DFT results

formula & symmetry & system & method & remark & result & measured \\
\hline
CsRbSn2O3 & R-3m & - & r2SCAN-L & - & theoretical smallest direct gap 1.301 eV & - \\
triclinic C2H6N10O2 & P-1 & at 1.5 GPa & GLLB-SC & - & theoretical smallest direct gap 4.975 eV & - \\
8H-SiC & - & -2.4% biaxial strain in the (11-20) plane, other dimensions held & DD-PBE0 & - & theoretical smallest direct gap 3.805 eV & unstrained SiC (3C, F-43m): smallest direct gap = 6.0 eV (298 K) \\
monoclinic BaSiP2O8 & C2/m & -2.4% biaxial strain in the (001) plane & GGA-PBEsol & - & theoretical smallest direct gap 5.596 eV & - \\
monoclinic Mg2NbN3 & C2/c & on the lattice of Mg2SbN3 & GGA-PBEsol & - & theoretical smallest direct gap 1.963 eV & - \\
monoclinic YSc4GaN6 & P2/m & +4.5% uniaxial strain along [100], other dimensions held & r²SCAN & - & theoretical smallest direct gap 0.722 eV & - \\
stannite-type Cu2CdGeTe4 & - & - & HSE06 & - & theoretical smallest direct gap 0.696 eV & - \\
cubic Sr2UMgO6 & Fm-3m & - & HSE12s & - & theoretical smallest direct gap 4.637 eV & - \\
rhombohedral KNaSr2Cl6 & R3 & +1.5% uniaxial strain along [11-20] & HSEsol & - & theoretical smallest direct gap 6.485 eV & - \\
monoclinic Na2CdGeSe3Te & Cm & - & GGA-PBEsol & - & theoretical smallest direct gap 0.755 eV & - \\
rhombohedral In3Ga3PAs5 & R3 & - & r2SCAN0 & - & theoretical smallest direct gap 1.410 eV & - \\
monoclinic SbSc3S4Te2 & Cm & - & M08-HX & - & theoretical smallest direct gap 5.115 eV & - \\
Be4Mg2SeTe5 & Cm & - & HSE06 & - & theoretical smallest direct gap 3.017 eV & - \\
tetragonal Ag2ScGaS4 & I-42m & - & evGW0@r2SCAN & - & theoretical smallest direct gap 2.961 eV & - \\
tetragonal Al2SbP & I-42d & at 0.5 GPa & HSE06 & - & theoretical smallest direct gap 1.353 eV; median optical excitation energy 5.013 eV & - \\
cubic SiH4 & I-43m & -1.6% biaxial strain in the (111) plane & HSE06+D3 & - & theoretical smallest direct gap 8.285 eV & - \\
triclinic C12H24N2S2 & P-1 & at 4.5 GPa & HSE06+D3(BJ) & - & theoretical smallest direct gap 2.850 eV; hole effective mass (harmonic mean over directions) 3.797 m_0 & - \\
chalcopyrite AgAlSe2 & - & - & GW (G0W0@HSE06) & - & theoretical smallest direct gap 2.612 eV & band gap = 2.55 eV \\
orthorhombic La3NbO7 & Cmcm & +2.4% uniaxial strain along [010] & DD-PBE0 & - & theoretical smallest direct gap 4.934 eV & - \\
tetragonal Ag6SnSO8 & I4_1/amd & +2% biaxial strain in the (110) plane, other dimensions held & HSE06 & - & theoretical smallest direct gap 0.582 eV & - \\
orthorhombic CuBiO2 & Pma2 & at 10 GPa & B3PW91 & doubtful & theoretical smallest direct gap 1.403 eV & - \\
monoclinic Ga2SSe2 & C2/m & on the lattice of Sc2SSe2 & HSE06 & - & theoretical smallest direct gap 1.293 eV & - \\
monoclinic SiO2 & C2/m & - & HSE06 & - & theoretical smallest direct gap 7.864 eV & SiO2 (P42/mnm): optical gap = 8.75 eV (single crystal, 290 K, optical absorption threshold) \\
monoclinic SrZn2F6 & C2/m & - & PBEsol+D3(BJ) & - & theoretical smallest direct gap 4.647 eV & - \\
trigonal La2SnBr2 & P-3m1 & - & LDA+SOC & doubtful: the gap is so narrow that the bands may be crossed or inverted & theoretical smallest direct gap 0.289 eV & - \\
monoclinic Se & C2/c & - & r2SCAN+D3(BJ) & - & theoretical smallest direct gap 1.160 eV & Se (P3221): smallest direct gap = 1.95 eV (at an unstated temperature) \\
orthorhombic ZnGeO3 & Amm2 & - & LDA & - & theoretical smallest direct gap 1.328 eV & - \\
1T-PtS2 & - & +1% biaxial strain in the (10-10) plane & DSH & - & theoretical smallest direct gap 1.541 eV & - \\
tetragonal RbCuWO4 & I-4 & +3% biaxial strain in the (001) plane & LDA & - & theoretical smallest direct gap 2.162 eV & - \\
orthorhombic CdSnCu2O4 & Pmm2 & - & HSE06 & doubtful & theoretical smallest direct gap 0.996 eV; largest atomic spin magnetic moment 0.686 μB & - \\
trigonal ScGe2SbTe5 & P3m1 & +2% biaxial strain in the (0001) plane, other dimensions held & rev-vdW-DF2 & - & theoretical smallest direct gap 0.481 eV & - \\
GeClF3 & Cmc21 & at 3 GPa & TASK & - & theoretical smallest direct gap 6.528 eV & - \\